Simulation summary

[DFT (PBEsol)] CsBrF2 (space group R-3m) (remark: without LO-TO splitting): highest optical phonon frequency at Γ = 454 cm-1
[DFT (PBEsol)] SrPtAl2 (space group P21/m, monoclinic), on the lattice of SrFeAl2: compression modulus = 77 GPa
[GLLB-SC] LiAg2TaSe4 (space group I-4, tetragonal), -3% uniaxial strain along [100] (remark: doubtful): orientationally averaged effective hole mass (harmonic average) = 0.976 mₑ
[PBE0-1/3] wurtzite BP (space group P63mc), +4.5% shear strain between [1-100] and [11-20]: theoretical band-gap energy = 2.42 eV; vs lab value: unstrained BP (F-43m): band gap 2.0 eV (300 K)